Calculated properties

Crystal, Space group, Method, Remark, Result, lab value
tetragonal PbTiO3, "P4mm, #99", HSEsol, -, lattice constant a 3.818 Å; lattice constant c 4.343 Å, "a = 3.905, c = 4.156 Å (298 K, diffraction)"
Li2GeO3, "Cmc21, #36", B3LYP, the highest polar mode's, TO phonon at Γ 797 cm⁻¹, -
β-KBiSe2, -, revPBE, -, formation energy -0.76 eV/atom, -
spinel Tm2CdS4, -, BLYP, -, lattice constant a 11.353 Å, a = 11.1 Å (spinel)